KTlCl2 (space group P-3m1, No. 164), in the KTlBr2 lattice / DFT-PBEsol / calculated bandgap 3.56 eV
Sr2HgH6 (space group I4/mmm, No. 139) / DFT (LDA) / calculated bandgap 0.00 eV
θ-CuGa2 (space group P4/mmm), -2.25% biaxial strain in the (001) plane, other dimensions held / DFT-r2SCAN / calculated bandgap 0.00 eV
SnSi5 (space group P21/m), +2% biaxial strain in the (001) plane, other dimensions held / r²SCAN+rVV10 / calculated bandgap 0.49 eV
Zr2As3PS12 (space group Pm, No. 6) / DFT-PBE / calculated bandgap 0.96 eV
LiPd4AgAl2 (space group R-3m) / DFT-PBEsol / calculated bandgap 0.00 eV
NbP (space group I41md, No. 109), (110)-plane biaxial strain: +3% / DFT-HSE06 (remark: doubtful: the step to a band edge, which was taken from another method's bands, may not hold here) / calculated bandgap 0.00 eV [measured: unstrained NbP (non-centrosymmetric tetragonal, I41md): band gap 0 eV (metallic, no gap)]
Li2HgSn (space group F-43m) / r²SCAN+D3(BJ) / calculated bandgap 0.00 eV
SiSn (space group Fm-3m), -1.5% biaxial strain in the (001) plane / DFT-PBE / calculated bandgap 0.00 eV
Mo6CoIr (space group Pm-3, No. 200), (111)-plane biaxial strain: +1.5% / RPBE / calculated bandgap 0.00 eV
M-type LuTaO4 / HSE06@PBE / calculated bandgap 5.96 eV
YMoSe3 (space group P3m1, No. 156), (0001)-plane biaxial strain: +2.4% / PBE+D3(BJ) / calculated bandgap 0.00 eV
ThHg2 (space group P63/mmc, No. 194) / LAK / calculated bandgap 0.00 eV
SnHfO4 (space group P-421m), -1.5% uniaxial strain along [110] / HSE06@PBE / calculated bandgap 4.50 eV
GeSi2 (space group Cm, No. 8), +1.6% uniaxial deformation along [010] / B3LYP (remark: doubtful: the step to a band edge, which was taken from another method's bands, may not hold here) / calculated bandgap 1.42 eV
CsHgSe (space group Cmcm, No. 63) / DFT-PBE / calculated bandgap 0.00 eV
Ga3Al3As2Sb4 (space group Cm, No. 8) / DFT-PBEsol / calculated bandgap 0.42 eV
ordered Sc0.5Al0.5N (space group P3m1, No. 156), at 15 GPa / PBE0 / calculated bandgap 3.73 eV
CoNi4Si10 (space group R-3m, No. 166), +0.75% uniaxial deformation along [0001] / rev-vdW-DF2 / calculated bandgap 0.00 eV
CuGaCl4 (space group P2/m) / DFT (LDA) / calculated bandgap 0.62 eV
LiAgS (space group P4/nmm) / HSE06+D3(BJ) / calculated bandgap 2.15 eV
ordered In0.5Al0.5N (space group P3m1, No. 156), +1.5% uniaxial deformation along [1-100] / HSE06@PBE / calculated bandgap 2.04 eV [measured: In0.5Al0.5N (alloy, wurtzite, P63mc): optical gap 2.56 eV (film, sputtered on sapphire, degenerate n-type 10^20-10^21 cm-3, Burstein-Moss shifted)]
rock-salt PbTe, uniaxially strained by +2% along [001], zero transverse strain / GW (G0W0@PBE) / calculated bandgap 1.17 eV [measured: unstrained PbTe (cubic, Fm-3m): band gap 0.29 eV (300 K)]
Sr2ZrSnO6 (space group P4/mbm, No. 127) / HSE06@PBE / calculated bandgap 4.26 eV